First-principles data

r2SCAN+rVV10 gives KAsS2 (P21/c, No. 14) (no spin) a V/N of 27 Å³/atom.

optB86b-vdW predicts that SnBrF (P21/m, No. 11) has a ρ of 4.68 g/cm³.

r2SCAN gives cesium strontium iodide (Pm-3m, No. 221) a calculated VBM–CBM gap of 4.3 eV.

r2SCAN predicts that HT-TiPtGe (Pnma) has a calculated VBM–CBM gap of 0.0 eV.

r2SCAN+rVV10 predicts that NaGaI2 (Cmcm) has a V/N of 32 Å³/atom.

r2SCAN predicts that Li3Mg2Pd3Ge3 (P3m1, No. 156) has a V/N of 15 Å³/atom.

HSE06 predicts that Ba2HfO4 (I4/mmm, No. 139) has a net magnetic moment μ of 0.0 μB/atom.

PBEsol's bands and phonons, by Fröhlich's formula gives potassium azide (P4/mmm, No. 123) a dimensionless Fröhlich electron–phonon coupling for the carrier type with the stronger coupling of 9.3.

r2SCAN predicts that Nb2BSb (P63/mmc, No. 194) has a net magnetic moment μ of 0.0 μB/atom.

r2SCAN predicts that Ti4NiH5 (P-4m2, No. 115) has a calculated VBM–CBM gap of 0.0 eV.

r2SCAN predicts that ZnB2S4 (I-4) has a ρ of 3.25 g/cm³, an E_compound − E_competing phases of 34 meV per atom and a cohesive energy (E_coh) of 4.27 eV per atom.

r2SCAN+rVV10 gives NbICl4 (I4, No. 79) a formation energy of -1.3 eV per atom.

r2SCAN predicts that AuZrN2 (P63/mmc, No. 194) has a formation energy of -0.6 eV per atom.

PBEsol, at 300 K with vibrations predicts that TaPdPt2 (I4/mmm, No. 139) has a finite-temperature volume V at 300 K (DFT-PBEsol, vibrations included) of 15.30 Å³/atom.

r2SCAN gives sodium trifluoroberyllate (P-1, No. 2) a high-frequency dielectric constant of 1.77.

r2SCAN predicts that NaAlSi3O8 (Pc) has a V/N of 13 Å³/atom. Measurements on NaAlSi3O8 (P-1) find a volume of 12.69 Å³/atom (13 K, diffraction).

r2SCAN predicts that Pt2IrO6 (C2/m, No. 12) has a ρ of 11.21 g/cm³, an E_compound − E_competing phases of 44 meV per atom and a cohesive energy (E_coh) of 4.64 eV per atom.

a learned potential, harmonic, on a structure that the potential relaxed and DFT didn't predicts that YPd5Be2 (I4/mmm, No. 139) (element: Be) has a lowest Γ-point optical phonon frequency from a machine-learned potential (negative if imaginary) of 86 cm-1, a ML-potential frequency of the top Gamma-point phonon excluding the LO shift of 412 cm-1, a phonon ω_min over cell-doubling q (ML potential, < 0 if imaginary) of 51 cm-1, a most negative phonon frequency (MLIP, 0 if no imaginary modes) of 0 cm-1, a MLIP maximum phonon frequency of 423 cm-1 and a mean phonon frequency ⟨ω⟩ (MLIP) of 200 cm-1.

PBEsol predicts that antiperovskite Sc3InN has a resistivity anisotropy ρ_max/ρ_min of 1.00, an e-ph-limited resistivity at 300 K, minimised over current direction of 19.54 μΩ·cm and an electrical resistivity of a square nanowire 8 nm wide at 300 K of 44.4 μΩ·cm.

r2SCAN+rVV10 gives barium tetraborate (R-3, No. 148) a ρ of 3.51 g/cm³, an E_compound − E_competing phases of 142 meV per atom and a cohesive energy (E_coh) of 6.67 eV per atom. In experiments on BaB4O7 (monoclinic, P21/c), the density is 3.57 g/cm³ (single crystal).

r2SCAN with independent particles and r2SCAN+rVV10's gap, at long wavelengths predicts that SrSnSeS (Pmm2, No. 25) (gap: own, wavelength: 589, thickness: 500) has an independent-particle refractive index in the long-wavelength limit of 3.47 and a long-wavelength birefringence in the independent-particle approximation of 0.899.

r2SCAN gives calcium fluorosilicate (R3m, No. 160) a calculated VBM–CBM gap of 7.8 eV.

HSE06 predicts that GeTe3I2 (P-3m1, No. 164) has a calculated minimum direct band gap of 1.26 eV.

r2SCAN predicts that Li3PdH4 (Pm-3m, No. 221) has a V/N of 8 Å³/atom.

r2SCAN+rVV10 predicts that RbRh2P2 (I4/mmm, No. 139) has a ρ of 5.69 g/cm³, an E_compound − E_competing phases of -99 meV per atom, a cohesive energy (E_coh) of 4.75 eV per atom and a density of states at the Fermi level of 0.27 per eV per atom.

r2SCAN predicts that LiZnI7 (P1, No. 1) has a static dielectric constant ε0 of 10.

r2SCAN+rVV10 predicts that TlOBr (R-3m, No. 166) has an effective hole mass mh* along the direction of largest mass of 26.408 m₀.

r2SCAN+rVV10 predicts that CaSnS2 (I41/amd, No. 141) has a ρ of 3.91 g/cm³ and a cohesive energy (E_coh) of 4.40 eV per atom.

Boltzmann equation in r2SCAN, with S's mass set to 79 predicts that lutetium oxysulfide (P-3m1, No. 164) (temperature: 300, mass of: S, mass: 79.0) has a relative coherence contribution to the lattice thermal conductivity at 300 K (BTE, r2SCAN, one element's mass changed) of 1 %, a four-phonon contribution to the total scattering rate of heat-carrying phonons at 300 K with one element's mass modified (BTE, r2SCAN) of 8 % and a phonon mean free path at 50% cumulative lattice thermal conductivity at 300 K (BTE, r2SCAN, one element's mass changed) of 38.5 nm.

r2SCAN predicts that CeHf2O6 (Pca21, No. 29) has a maximum longitudinal piezoelectric stress coefficient of 2.78 C m⁻², a piezoelectric charge coefficient d33 along the direction of its maximum of 16.8 pC/N, a highest longitudinal piezoelectric g constant of 62.1 mV m/N, a maximum shear piezoelectric coefficient of 25.9 pC/N, a dh of 27.8 pC/N and a maximum thickness-mode coupling k_t² for longitudinal bulk acoustic waves of 14.9 %.

r2SCAN+rVV10 predicts that rocksalt manganese(II) telluride (1 0 0) has a surface energy of 0.4 J/m2.

r2SCAN gives La3CuSnO7 (P63, No. 173) a ρ of 6.59 g/cm³ and a cohesive energy (E_coh) of 6.00 eV per atom.